{"formula": "Fe3MnPtNi", "sg": "P4mm", "case": "(001) in-plane biaxial strain of -0.75%", "xc": "r2SCAN", "density of states within about 0.2 eV of the Fermi level [states/eV per atom]": 0.456, "spin polarisation near the Fermi level [%]": -10.07, "largest spin moment on one atom [μB]": 3.091}
{"formula": "rutile-type WO2", "case": "(001) in-plane biaxial strain of +1.2%", "xc": "PBEsol", "strain normal to the (001) plane [%]": -0.674}
{"formula": "AuInO2", "sg": "P3m1", "xc": "MACE-MPA-0 (machine-learned potential)", "remark": "without LO-TO splitting", "top optical phonon [cm⁻¹]": 344}
{"formula": "NbAlC2", "sg": "P4/mmm", "xc": "PET-OMat-S (machine-learned potential)", "energy of formation [eV per atom]": -0.01}
{"formula": "Ta2Cr3CN4", "sg": "Amm2", "xc": "r2SCAN", "net moment [μB per atom]": 0.16}
{"formula": "1T-VTe2", "case": "lattice fixed to that of PtTe2", "xc": "LDA", "density of states within about 0.2 eV of the Fermi level [states/eV per atom]": 1.353, "spin polarisation near the Fermi level [%]": 69.74, "largest spin moment on one atom [μB]": 1.480}
{"formula": "MnV2O6", "sg": "C2/m", "case": "at 4 GPa", "xc": "MACE-MPA-0 (machine-learned potential)", "volume [Å³ per atom]": 11.4}
{"formula": "TiMoN2", "sg": "P-6m2", "xc": "PBEsol", "density of states within about 0.2 eV of the Fermi level [states/eV per atom]": 0.345, "mean Fermi velocity [10⁵ m/s]": 2.083, "Drude plasma energy (mean over directions) [eV]": 2.192, "Drude plasma energy (in the basal plane) [eV]": 2.492, "Drude plasma energy (along c) [eV]": 1.415, "resistivity times mean free path, ρλ (mean over directions) [10⁻¹⁶ Ω m²]": 25.34}
{"formula": "EuAgBi", "sg": "P63/mmc", "case": "(0001) in-plane biaxial strain of +2%", "xc": "PBEsol", "remark": "doubtful", "density of states within about 0.2 eV of the Fermi level [states/eV per atom]": 0.815, "spin polarisation near the Fermi level [%]": 84.59}
{"formula": "ordered Sr0.875Ca0.125ZrO3", "sg": "Pm-3m", "xc": "MACE-MPA-0 (machine-learned potential)", "volume [Å³ per atom]": 14.7}
{"formula": "NiAs-type CrSb", "case": "+1% [11-20] uniaxial strain", "xc": "LDA", "net moment [μB per atom]": 1.39}
{"formula": "PdNi6", "sg": "R-3", "xc": "MACE-MPA-0 (machine-learned potential)", "bulk modulus [GPa]": 202}
{"formula": "Zn3In2S6", "sg": "P3m1", "case": "+3.6% biaxial strain in the (0001) plane", "xc": "PBE+D3(BJ)", "calculated band gap [eV]": 0.42, "measured": "unstrained Zn3In2S6 (P3m1): band gap = 2.74 eV (powder, diffuse reflectance)"}
{"formula": "MgCuP", "sg": "Pnma", "case": "(100) in-plane biaxial strain of +2%", "xc": "HSE06", "calculated smallest direct gap [eV]": 1.387}
{"formula": "ordered Cd0.5Zn0.5Se0.5Te0.25S0.25", "sg": "P3m1", "case": "lattice fixed to that of Hg2Zn2Se2TeS", "xc": "PBEsol", "mean distance to the nearest neighbour [Å]": 2.497, "mean distance from the Cd site to its 4 nearest neighbours [Å]": 2.636}
{"formula": "epsilon-Fe", "xc": "EAM (force field)", "shear modulus (Hill average) [GPa]": 43.84, "Young's modulus (Hill average) [GPa]": 118.2, "energy relative to the bcc structure [meV/atom]": 59.23, "measured": "Fe (Im-3m): shear modulus = 83 GPa (298 K), Young's modulus = 210 GPa (welded)"}